Within r²SCAN, tetragonal ZrSiS [P4/nmm] (-0.8% isotropic strain within the (110) plane) is found to have a volume of 16.9 Å³/atom. When unstrained ZrSiS (P4/nmm) is measured, the volume is 16.86 Å³/atom (diffraction).
monoclinic Ag2PbSnS4 [C2/m] was studied in GGA-PBE, where its volume equals 21.4 Å³/atom.
Within PBE+D3(BJ), orthorhombic HfGe2TiO8 [Pmm2] (uniaxially strained by +2% along [010]) is found to have a volume of 11.3 Å³/atom.
Within r²SCAN, rhombohedral Zn3InScO6 [R3m] (uniaxially strained by +2% along [11-20]) is found to have a volume of 12.6 Å³/atom.
monoclinic FeCo2Te4 [C2/m] was studied in GGA-PBE, where its volume equals 19.9 Å³/atom.
Within GGA-PBE, rhombohedral ordered In0.5Al0.5Sb [R3m] (at 1.5 GPa) is found to have a volume of 32.2 Å³/atom.
orthorhombic Hg4S2SeTe [Pmmm] was studied in GGA-PBE, where its volume equals 24.4 Å³/atom.
Within MACE-MPA-0 (machine-learned potential), half-Heusler LiZnAs is found to have a volume of 17.9 Å³/atom.
Pb3C2Ge [I-4m2] was studied in revPBE, where its volume equals 22.9 Å³/atom.
Within SevenNet-l3i5 (machine-learned potential), rhombohedral TaTiCN [R3m] is found to have a volume of 10.5 Å³/atom.
Within GGA-PBEsol, monoclinic ZrTiWSi6 [P2] (+0.75% isotropic strain within the (001) plane) is found to have a volume of 14.6 Å³/atom.
Within DFT-LDA, HgZn6O7 [C2/m] is found to have a volume of 9.9 Å³/atom.
Zr3TiS8 [Pmm2] was studied in r²SCAN, where its volume equals 24.3 Å³/atom.
Within WC, rhombohedral ordered Sc0.75In0.25N [R-3m] (uniaxially strained by +0.75% along [1-100]) is found to have a volume of 11.7 Å³/atom.
orthorhombic Cu4GeSiSb4 [Amm2] was studied in PET-OMAD-S (machine-learned potential) (remark: doubtful: it relaxed to a cell whose proportions differ from the given one's by over 8%), where its volume equals 19.7 Å³/atom.
cubic LiScCo4Se8 [F-43m] was studied in PET-OMat-S (machine-learned potential), where its volume equals 19.8 Å³/atom.
hexagonal LaMn3Si2 [P6/mmm] (spin-paired calculation) was studied in GGA-PBEsol, where its volume equals 14.5 Å³/atom.
Within PET-OMAD-S (machine-learned potential), tetragonal ordered InSb0.5As0.5 [P-4m2] (+3% isotropic strain within the (001) plane) is found to have a volume of 32.0 Å³/atom.
tetragonal Sr2BiNbO6 [P4/mmm] was studied in WC, where its volume equals 15.2 Å³/atom.
monoclinic LuNbP2I2 [Pm] (+3% isotropic strain within the (100) plane) was studied in PBE+D3(BJ), where its volume equals 27.6 Å³/atom.
rhombohedral LaYAl2O6 [R32] (uniaxially strained by -1.6% along [0001]) was studied in GGA-PBE, where its volume equals 10.7 Å³/atom.
orthorhombic MoZrS4 [Cmmm] (at 3 GPa) was studied in r²SCAN, where its volume equals 20.4 Å³/atom.
Within Stillinger-Weber (force field), HgZnS2 [Cm] (-1.5% uniaxial strain along [010]) is found to have a volume of 22.3 Å³/atom.
Within PW91, Ru2RhNiAl4 [R-3m] is found to have a volume of 13.2 Å³/atom.
Within SevenNet-l3i5 (machine-learned potential), orthorhombic BaPbTiSnO6 [Aem2] is found to have a volume of 15.5 Å³/atom.
Within GGA-PBEsol, orthorhombic CrFeRh2 [Pmmm] (remark: doubtful) is found to have a volume of 12.6 Å³/atom.
Within GGA-PBEsol, trigonal ZrWMo4N6 [P3m1] (at 4 GPa) is found to have a volume of 10.0 Å³/atom.
Within GGA-PBEsol, tetragonal AgInBi2O7 [I-4m2] (at 2.5 GPa) is found to have a volume of 14.4 Å³/atom.
monoclinic ordered Ga0.75Al0.25N [Pm] (-2.25% isotropic strain within the (001) plane) was studied in GGA-PBEsol, where its volume equals 10.8 Å³/atom.
Within PBE+U, LiNiSiO4 [Imma] is found to have a volume of 9.2 Å³/atom.
Within DFT-LDA, monoclinic SnPbGe2Se4 [Pm] (+0.75% isotropic strain within the (001) plane) is found to have a volume of 24.3 Å³/atom.
Within PET-OMat-S (machine-learned potential), trigonal In6PAs4Sb [P3m1] is found to have a volume of 30.2 Å³/atom.